Q: What does PET-OMat-S (machine-learned potential) give for MoSi2-type Au2Al (-2% axial strain in the [001] direction) (remark: without LO-TO splitting)?
A: The highest optical phonon frequency at Γ is 172 1/cm.

Task: estimate the LDA result for a sheet of BiSbSe3 (+2.4% biaxial strain in its plane) (remark: without LO-TO splitting).
Answer: highest optical phonon frequency at Γ 194 1/cm

Q: What does MACE-MPA-0 (machine-learned potential) give for N5 Ti4 V1 [R-3m] (remark: without LO-TO splitting)?
A: The highest optical phonon frequency at Γ is 549 1/cm.

Task: estimate the MACE-MPA-0 (machine-learned potential) result for Cs2 Nb1 O6 Ta1 [P4/mmm] (remark: without LO-TO splitting).
Answer: highest optical phonon frequency at Γ 664 1/cm

Task: estimate the PBE result for NaKO [F-43m] (remark: without LO-TO splitting).
Answer: highest optical phonon frequency at Γ 244 1/cm

Task: estimate the PET-OMat-S (machine-learned potential) result for NbZr2MoB8 [Pmmm] (remark: without LO-TO splitting).
Answer: highest optical phonon frequency at Γ 772 1/cm

Task: estimate the RPBE result for Li6 O4 Zn1 [P4_2/nmc] (remark: without LO-TO splitting).
Answer: highest optical phonon frequency at Γ 660 1/cm

Task: estimate the PBEsol result for Al1 Co1 Zn1 [F-43m] (remark: without LO-TO splitting).
Answer: highest optical phonon frequency at Γ 302 1/cm

Task: estimate the PBEsol result for C2 Cs2 Pt1 [P-3m1] (remark: without LO-TO splitting).
Answer: highest optical phonon frequency at Γ 1813 1/cm
Experimentally, it has a highest zone-centre phonon of 1835 cm⁻¹ (powder, Raman).

Task: estimate the AM05 result for HfGeO4 (hafnium germanate) [I-4m2] (remark: without LO-TO splitting).
Answer: highest optical phonon frequency at Γ 734 1/cm

Task: estimate the LDA result for a 2D sheet of Sb2Te3 (antimony tritelluride) (remark: without LO-TO splitting).
Answer: highest optical phonon frequency at Γ 179 1/cm

Task: estimate the PBEsol result for rock-salt indium monoarsenide ((111) plane strained biaxially by +1.6%, remaining dimensions unchanged) (remark: without LO-TO splitting).
Answer: highest optical phonon frequency at Γ 110 1/cm
When unstrained InAs (zinc blende, F-43m) is measured, the highest zone-centre phonon is 217.3 cm⁻¹ (300 K, Raman).

Task: estimate the PBEsol result for rutile (titanium(IV) oxide) ((001) plane strained biaxially by +1%, remaining dimensions unchanged) (remark: without LO-TO splitting).
Answer: highest optical phonon frequency at Γ 771 1/cm
Measurements on unstrained TiO2 (rutile, P42/mnm) find a highest zone-centre phonon of 826 cm⁻¹ (B2g, highest Raman-active mode).

Q: What does PBEsol give for InS (indium(II) sulfide) [I4/mcm] (remark: without LO-TO splitting)?
A: The highest optical phonon frequency at Γ is 332 1/cm.
As measured, InS (Pnnm) has a highest zone-centre phonon of 317.6 cm⁻¹ (single crystal, 300 K, Raman scattering).

Q: What does PBE give for In1 N4 Sc2 Y1 [I4/mmm] (-1.5% axial strain in the [110] direction) (remark: without LO-TO splitting)?
A: The highest optical phonon frequency at Γ is 511 1/cm.

Task: estimate the r2SCAN+D4 result for zinc-blende gallium mononitride [F-43m] (remark: without LO-TO splitting).
Answer: highest optical phonon frequency at Γ 554 1/cm
Experimentally, GaN (F-43m) has a highest zone-centre phonon of 552 cm⁻¹.

Task: estimate the LDA result for K1 O2 Sc1 [R-3m] (-3% axial strain in the [1-100] direction) (remark: without LO-TO splitting).
Answer: highest optical phonon frequency at Γ 551 1/cm

Task: estimate the PBEsol result for CsCl-type ruthenium monosilicide [Pm-3m] (shear strain of +1.2% between the [001] and [110] directions) (remark: without LO-TO splitting).
Answer: highest optical phonon frequency at Γ 254 1/cm

Task: estimate the SevenNet-0 (machine-learned potential) result for Al1 Bi1 La2 O6 [C2/m] (remark: without LO-TO splitting).
Answer: highest optical phonon frequency at Γ 597 1/cm

Task: estimate the bond-order (force field) result for CdZnTe2 [P-4m2] (+1.2% biaxial strain in the (110) plane) (remark: without LO-TO splitting).
Answer: highest optical phonon frequency at Γ 233 1/cm

Task: estimate the PBEsol result for O3-sodium cobalt oxide (remark: without LO-TO splitting).
Answer: highest optical phonon frequency at Γ 577 1/cm
Measurements on NaCoO2 (R-3m) find a highest zone-centre phonon of 586 cm⁻¹ (powder, Raman scattering).

Task: estimate the PBE result for Bi1 Mg2 Rb2 Sb1 [P4mm] (-1% axial strain in the [001] direction) (remark: without LO-TO splitting).
Answer: highest optical phonon frequency at Γ 243 1/cm

Task: estimate the PBE result for Ga2 N5 Sc3 [C2/m] (using the Sc3Al2N5 cell parameters) (remark: without LO-TO splitting).
Answer: highest optical phonon frequency at Γ 622 1/cm

Q: What does Stillinger-Weber (force field) give for Cd2 S1 Se1 [P-4m2] (+2% axial strain in the [100] direction) (remark: without LO-TO splitting)?
A: The highest optical phonon frequency at Γ is 367 1/cm.

Task: estimate the SevenNet-l3i5 (machine-learned potential) result for Al1 Ni1 Ru2 [Fm-3m] (pressurized to 6 GPa) (remark: without LO-TO splitting).
Answer: highest optical phonon frequency at Γ 303 1/cm

Task: estimate the PBE result for Cd1 Cu1 O2 [P-4m2] (remark: without LO-TO splitting).
Answer: highest optical phonon frequency at Γ 541 1/cm

Q: What does GFN1-xTB (tight binding) give for hcp Ru [P63/mmc] (remark: without LO-TO splitting)?
A: The highest optical phonon frequency at Γ is 197 1/cm.

Task: estimate the optB88-vdW result for a sheet of PdTe2 (+2% biaxial strain in its plane) (remark: without LO-TO splitting).
Answer: highest optical phonon frequency at Γ 202 1/cm

Task: estimate the r2SCAN+D4 result for layered hexagonal aluminium nitride (remark: without LO-TO splitting).
Answer: highest optical phonon frequency at Γ 711 1/cm
Measurements on AlN (F-43m) find a highest zone-centre phonon of 646 cm⁻¹ (film, infrared spectroscopic ellipsometry).

Q: What does PBE give for Ta2O5 (tantalum(V) oxide) [Cmmm] (-0.8% axial strain in the [001] direction) (remark: without LO-TO splitting)?
A: The highest optical phonon frequency at Γ is 833 1/cm.

Task: estimate the PET-OMAD-S (machine-learned potential) result for Sc4InN5 [R-3m] (remark: without LO-TO splitting).
Answer: highest optical phonon frequency at Γ 640 1/cm

Task: estimate the PBEsol result for BaPbZr2O6 [Pmm2] (-1% biaxial strain in the (001) plane) (remark: without LO-TO splitting).
Answer: highest optical phonon frequency at Γ 737 1/cm